Simulation summary

Sn2Ag3Cu3 in R3m, No. 160 by MACE-MPA-0 (machine-learned potential) → elastic constant C11 94.85 GPa, elastic constant C12 102.3 GPa, elastic constant C13 67.93 GPa, elastic constant C33 123.1 GPa, elastic constant C44 -43.66 GPa
HfSSe in P3m1, No. 156 by HSE06@PBE → computed band gap 1.4 eV
ordered Ge0.2Si0.8C in R3m, No. 160, at 0.5 GPa by rev-vdW-DF2 → lattice constant a 2.939 Å, lattice constant c 46.96 Å, density 3.474 g/cm³, mean distance to the nearest neighbour 1.783 Å, shortest distance from Si to its first shell of neighbours 1.815 Å, longest distance from Si to its first shell of neighbours 2.394 Å
GeSi2O6 in C2, -2.4% uniaxial strain along [100] by PET-OMat-S (machine-learned potential) → energy relative to the unstrained cell 1.677 meV/atom, uniaxial stress, positive in tension -1.641 GPa
Sn2CO2 in I-4m2, No. 119 by MACE-MPA-0+D3(BJ) (machine-learned potential) (remark: without LO-TO splitting) → highest zone-center phonon frequency 573 cm-1
ordered SnS1.5Se0.5 in P-3m1, No. 164 by PBE+D3(BJ) (remark: doubtful: it relaxed to a cell whose proportions differ from the given one's by over 8%) → density of states within about 0.4 eV of the Fermi level 0.343 states/eV per atom
AlB5P6 in P-62m, at 2 GPa by PBE+D3(BJ) → change in volume -5.404 %
GaAsS2Se2 in P2/m, No. 10 by PBE+D3(BJ) → mean distance from the As site to its 6 nearest neighbours 2.548 Å
Sn2GeSe6 in P-31m, No. 162 by LDA (remark: without LO-TO splitting) → highest zone-center phonon frequency 254 cm-1
MoTaSSe3 in P3m1, No. 156, +1% biaxial strain in (0001), no Poisson relaxation by PBE → density of states within about 0.2 eV of the Fermi level 0.440 states/eV per atom
SnMg2GeO6 in R3, No. 146, +0.5% (0001) biaxial strain by PBE → computed band gap 2.9 eV
tetragonal FeTe in P4/nmm by rev-vdW-DF2 → volume 21 Å³/atom; vs lab value: FeTe (P63/mmc): volume 17.67 Å³/atom (diffraction)
titanium monosilicide in Cmmm, No. 65, [001] axis strained uniaxially by -2.4% by r²SCAN → density of states within about 0.2 eV of the Fermi level 0.556 states/eV per atom
CoFe5Te6 in P-3m1, No. 164 by PBE → volume 18 Å³/atom
SnTiS3Se, two-dimensional structure, in-plane strain: +3%, biaxial by PBE (remark: doubtful) → electron affinity 6.0 eV
ordered Ta0.8Nb0.2N in Amm2, No. 38, -3% (001) biaxial strain by PBEsol → lattice constant a 2.782 Å, lattice constant b 2.838 Å, lattice constant c 25.79 Å, density 14.47 g/cm³, mean distance to the nearest neighbour 2.171 Å, shortest distance from Nb to its first shell of neighbours 2.176 Å
ordered MgSi0.25Ge0.75 in Amm2, No. 38 by PBE → formation energy 0.0 eV/atom
palladium(IV) oxide in P4_2/mnm, No. 136 by PBE → density of states within about 0.2 eV of the Fermi level 0.828 states/eV per atom
Nb2SrPbO6 in P4/mmm, No. 123, +2.4% (001) biaxial strain by r2SCAN+rVV10 → density of states within about 0.2 eV of the Fermi level 0.315 states/eV per atom
ordered In0.625Ga0.375 in Pmmm, No. 47 by PET-MAD-S 1.6 (machine-learned potential) → volume 23 Å³/atom
Eu4RuRh6Si6 in Im-3m by PBE+U → largest spin moment on one atom 6.620 μB
AlIn3B2N6 in Cm, No. 8, at 2.5 GPa by PBEsol → mean electron effective mass 0.22 m_e
RuBr3 in P63/mcm, +2.4% biaxial strain in the (0001) plane by r2SCAN+D3(BJ) → lattice constant a 6.609 Å, lattice constant c 5.788 Å, density 5.169 g/cm³, mean distance to the nearest neighbour 2.500 Å, shortest distance from Ru to its first shell of neighbours 2.500 Å, longest distance from Ru to its first shell of neighbours 2.500 Å; vs lab value: unstrained RuBr3 (P63/mcm): a = 6.487, c = 5.859 Å (293 K, diffraction); unstrained RuBr3 (hexagonal, P63/mcm): density 5.3 g/cm³
AlVMnO4 in Imma, No. 74 by PBE+U → net magnetic moment 0.0 μB/atom